C2N7Na5 (space group I4/mmm) | r2SCAN | density 2.15 g/cm³ | energy above competing phases -3 meV/atom | cohesive energy 4.32 eV/atom
PbHfO3 (space group R-3), (0001) surface | r2SCAN | ionization energy 5.03 eV
cupric chloride (space group Pnnm) | r2SCAN+rVV10 | largest atomic moment 0.57 μB | magnetisation 0.00 T | lead of parallel spins over the best other order -3 meV per magnetic atom; vs experiment: CuCl2 (C2/m): ordered moment = 0.5 μB (for Cu, at 2 K, by neutron diffraction, on a powder)
InMgSe2 (space group P4/mmm) | anisotropic Eliashberg theory in r2SCAN | superconducting temperature by anisotropic Eliashberg theory in r2SCAN 3.6 K